Simulation summary

crystal, symmetry, case, theory, remark, result, experiment
W3Mn, Fm-3m, -, HSE06 hybrid DFT, -, calculated band gap 0.00 eV, -
IrAsTe, P2_13, -, GGA-PBEsol, -, bulk modulus 158 GPa, -
LiAl2NbO6, R3, -, r2SCAN+D3(BJ)-ATM, -, hole mass (harmonic mean over directions) 2.298 m_e, -
Sn2CGe, P-4m2, -, GGA-PBEsol, -, elastic Debye temperature 293.5 K, -
Zr3NiAuCuAl3, P-6, -, vdW-DF2, -, volume 18.1 Å³/atom, -
BiSb3Se4Te2, Cm, -, HSE06+D3(BJ), -, volume 27.5 Å³/atom, -
ordered Mg0.5Zn0.5In2O4, F-43m, -2.25% axial strain along [111] at fixed cross-section, r2SCANh+SOC, -, calculated band gap 3.13 eV, -
Cu2Ga2Sn, P-3m1, -, DFT-LDA, -, energy of formation 0.03 eV/atom, -
HfZr3S3Se5, P3m1, -, rVV10, -, density 5.253 g/cm³; mean distance to the nearest neighbour 2.651 Å; lattice constant a 3.769 Å; lattice constant c 24.24 Å; mean distance from the Zr site to its 6 nearest neighbours 2.676 Å, -
ordered Cs0.5Rb0.5H2P, Pm, -, r2SCAN meta-GGA, -, mean electron mass 0.70 m_e, -
TiRuIr6, P4/mmm, -, OFR2, -, density of states within about 0.2 eV of the Fermi level 0.830 states/eV per atom, -
AgSc2AsSe2, I-4m2, -, r2SCAN meta-GGA, -, volume 27.8 Å³/atom, -
AgIrS2, R-3m, -, GGA-PBEsol, -, lowest optical phonon at the zone centre (negative if imaginary) -25.26 cm⁻¹, -
Pt3Au2, P-3m1, -, EAM (force field), -, bulk modulus 187 GPa, -
ordered Ba0.75Ca0.25Te, P4/mmm, -, PET-OMAD-S+D3(BJ) (machine-learned potential), without LO-TO splitting, top optical phonon 167 cm-1, -
Be2Zn2Te3S, Pm, -, SG4, -, hole mass (harmonic mean over directions) 0.392 m_e; highest zone-centre vibration of the computed cell 539.4 cm⁻¹; energy of mixing from BeZnTe2 and BeZnS2 in the Pmn21 structure 52.67 meV/atom, -
ordered Al0.75Ga0.25P0.5As0.5, Amm2, -0.8% uniaxial deformation along [100], GGA-PBEsol, -, volume 21.5 Å³/atom, -
B20 NiSi, P213, -, DFT-LDA, -, calculated band gap 0.00 eV, "NiSi (Pnma): band gap 0 eV (metallic, no gap)"
Ti, P6/mmm, +2.4% uniaxial strain along [1-100], spline MEAM (force field), -, "energy relative to the unstrained cell 3.469 meV/atom; uniaxial stress, positive in tension 2.591 GPa", -
Ca2MgSe3, Cc, -, DFT-LDA, doubtful, hole mass (harmonic mean over directions) 4.942 m_e, -
Ga3BP4, R3m, -, r2SCAN meta-GGA, -, lattice constant a 3.705 Å; lattice constant c 36.56 Å; density 3.942 g/cm³; mean distance to the nearest neighbour 2.209 Å, -
InS, Pnnm, -0.5% biaxial strain in the (100) plane, GGA-PBEsol, -, volume 23.1 Å³/atom, unstrained InS (Pnnm): volume 23.29 Å³/atom (diffraction)
PbSiTeO6, P312, -, SevenNet-0 (machine-learned potential), -, bulk modulus 105 GPa, -
InAl2P2As, I-4m2, -, GGA-PBEsol, -, lowest optical phonon at the zone centre (negative if imaginary) 78.39 cm⁻¹; mean electronic relative permittivity 9.573; mean lattice thermal conductivity at 300 K 25.84 W/(m K); lattice thermal conductivity across the c axis at 300 K 30.23 W/(m K); mean lattice thermal conductivity at 300 K with a single isotope of each element 25.91 W/(m K); long-wavelength refractive index (mean over directions) 3.094, -
RbAlSi, P6_3/mmc, -, GGA-PBEsol, doubtful, static permittivity 19.9, -
SiGe, P63mc, -, HSE06 hybrid DFT, -, calculated smallest direct gap 1.311 eV, -
InAl2NP2, I-4m2, -, GGA-PBEsol, -, energy of formation -0.48 eV/atom, -
LaAt3, Cmcm, -, PET-MAD-S 1.6+D3(BJ) (machine-learned potential), -, energy of formation -1.62 eV/atom, -
TaNb3V4Al4, Pmm2, +0.5% biaxial strain in the (001) plane, HSE06 hybrid DFT, -, volume 15.5 Å³/atom, -
SnZnSe2, R3m, P = 1 GPa, r2SCAN+D3(BJ), -, volume 26.2 Å³/atom, -
K4Ca2Cd2Bi3Sb, Fmm2, -, PET-MAD-S 1.6 (machine-learned potential), -, transverse speed of sound in a polycrystal 1.677 km/s; elastic Debye temperature 167.4 K, -
Cd3PbS4, Pm-3m, -, MACE-MPA-0 (machine-learned potential), doubtful: the cell and its end members may not have kept one structure, energy of mixing from PbS and CdS in the Fm-3m structure 45.04 meV/atom, -